Simulation summary

Crystal & Space group & Case & Functional & Result & expt. \\
\hline
Cu4AlGa3O8 & P-3m1 & +1.2% biaxial strain in the (0001) plane & PET-OMAD-S (machine-learned potential) & average volume per atom 10.9 Å^3/atom & - \\
RuNbO4 & Cmmm & - & LDA (VWN) & net magnetic moment μ 0.13 Bohr magnetons per atom & - \\
AlGaBP$_3$ & P3m1, trigonal & - & HSE06@PBE & theoretical electronic band gap 1.61 eV & - \\
half-Heusler PdScSb & - & +0.75% biaxial strain in the (110) plane & SevenNet-l3i5+D3(BJ) (machine-learned potential) & lowest ω$_{opt}$(Γ) (< 0 if imaginary) 168.6 cm⁻¹ & - \\
B2 LaMg & Pm-3m & - & GGA-PBE & ρ 4.347 g/cm^3; average distance from each atom to its closest neighbor 3.434 Å; a-axis lattice constant 3.965 Å; avg. NN distance at the Mg site (8 neighbors) 3.434 Å & a = 3.963 Å (CsCl type) \\
HfSiC2 & P63mc & - & PBE0 & theoretical direct gap E$_g$,dir 2.549 eV & - \\
W$_2$S$_3$Te & P3m1, trigonal & - & PBE+D3(BJ) & average volume per atom 18.8 Å^3/atom & - \\
Li2InSn & Fm-3m & at 2 GPa & LDA & B$_0$ 55 GPa & - \\
cinnabar HgTe & P3$_1$21, trigonal & - & LDA & average volume per atom 28.6 Å^3/atom & HgTe (F-43m): volume = 33.85 Å³/atom (diffraction) \\
B1-MoN & Fm-3m & - & optB88-vdW & average volume per atom 10.3 Å^3/atom & MoN (P63mc): volume = 10.01 Å³/atom (diffraction) \\
rutile-type TaO$_2$ & - & - & r²SCAN & average volume per atom 11.8 Å^3/atom & TaO2 (I41/a): volume = 11.31 Å³/atom (diffraction) \\
Pb3Zr2TiO9 & Pm & - & HSEsol & theoretical direct gap E$_g$,dir 4.110 eV & - \\
InGaN2 & P3m1 & -0.5% uniaxial strain along [11-20] & MACE-MPA-0 (machine-learned potential) & average volume per atom 13.8 Å^3/atom & - \\
LiCl & P63mc & - & PET-MAD-S 1.6 (machine-learned potential) & lowest ω$_{opt}$(Γ) (< 0 if imaginary) 68.04 cm⁻¹ & - \\
ZrSSe & P3m1, trigonal & on the lattice of SnSSe & PBE+D3(BJ) & lowest ω$_{opt}$(Γ) (< 0 if imaginary) 112.9 cm⁻¹ & - \\
FeNaKF$_4$ & Amm2, orthorhombic & - & GGA-PBEsol & average volume per atom 14.8 Å^3/atom & - \\